Hf<sub>3</sub>TiRh<sub>4</sub>As<sub>4</sub> (P-43m, #215)
functional: AM05
calculated direct band gap: 0.803 eV

Ca<sub>2</sub>NCl (R-3m, #166)
functional: HSE06
calculated direct band gap: 3.523 eV

Mg<sub>4</sub>Si<sub>3</sub>GeN<sub>8</sub> (P1, #1), [010] axis strained uniaxially by +2.4%
functional: HSE06
calculated direct band gap: 5.356 eV

Na<sub>3</sub>VS<sub>2</sub>Se<sub>2</sub> (Fmm2, #42)
functional: HSE06
calculated direct band gap: 1.669 eV

ZnTe, shear strain of +1.5% between the [001] and [110] directions
functional: SCAN+rVV10
calculated direct band gap: 1.608 eV
experiment: unstrained ZnTe (F-43m): band gap 2.39 eV (2 K)

PbTa<sub>2</sub>O<sub>6</sub> (P4/mmm, #123)
functional: HSE06
calculated direct band gap: 3.930 eV

Cs<sub>2</sub>SrCdCl<sub>6</sub> (Fm-3m, #225), +0.8% isotropic strain within the (110) plane
functional: HSE06
calculated direct band gap: 5.507 eV
E(ε) − E(0): 0.345 meV atom⁻¹
average in-plane stress (tensile positive): 0.331 GPa

α-GeTe (R3m), +1% biaxial strain in the (0001) plane, other dimensions held
functional: r2SCAN
calculated direct band gap: 0.888 eV

Li<sub>4</sub>AuBr<sub>5</sub> (R3m, #160)
functional: B3PW91
calculated direct band gap: 2.915 eV

CaZrF<sub>6</sub> (R-3, #148)
functional: r2SCAN
calculated direct band gap: 7.700 eV

GeSi4 (R-3m)
functional: PBE0
calculated direct band gap: 2.625 eV

alpha-CdP<sub>2</sub>, [010] axis strained uniaxially by -1%
functional: HSE06
calculated direct band gap: 2.478 eV
experiment: unstrained CdP2 (P43212): band gap 2.06 eV (single crystal, 300 K)

Zn<sub>2</sub>AlBiO<sub>6</sub> (R3, #146)
functional: HSE06
calculated direct band gap: 2.310 eV

MgCdS<sub>2</sub> (P-4m2, #115)
functional: MVS
calculated direct band gap: 3.032 eV

KInS<sub>3</sub> (Cmc2<sub>1</sub>, #36)
functional: PBE0-1/3
calculated direct band gap: 2.196 eV

Ca<sub>4</sub>SbCl<sub>5</sub> (Immm, #71)
functional: HSE06
calculated direct band gap: 2.057 eV

CaSnO<sub>3</sub> (Cmcm, #63), [100] axis strained uniaxially by +2%
functional: BLYP
calculated direct band gap: 2.502 eV

SrMgOTe (P6<sub>3</sub>mc, #186)
functional: r²SCAN+D3(BJ)-ATM
calculated direct band gap: 2.891 eV

SiSn (P-6m2, #187), pressurized to 3 GPa
functional: HSE06
calculated direct band gap: 0.800 eV

Na2TaBiO6 (R3), +1.6% biaxial strain in the (10-10) plane
functional: mBJ
calculated direct band gap: 2.395 eV

C40 CrSi<sub>2</sub> (P6<sub>2</sub>22, #180), +4.5% uniaxial deformation along [11-20], cell otherwise fixed
functional: HSE06
calculated direct band gap: 1.499 eV
E(ε) − E(0): 29.67 meV atom⁻¹
σ (uniaxial, tension positive): 17.41 GPa
experiment: unstrained CrSi2 (P6222): smallest direct gap 0.67 eV (optical absorption)

LuSc<sub>2</sub>In<sub>2</sub>N<sub>5</sub> (Imm2, #44)
functional: HSE06
calculated direct band gap: 2.385 eV

Ba<sub>4</sub>PI<sub>4</sub>Br (C2/m, #12), -0.8% isotropic strain within the (100) plane
functional: PBEsol
calculated direct band gap: 1.511 eV

MgAuGaSe<sub>3</sub> (Cm, #8), using the MgAgGaSe<sub>3</sub> cell parameters
functional: HSE06
calculated direct band gap: 0.759 eV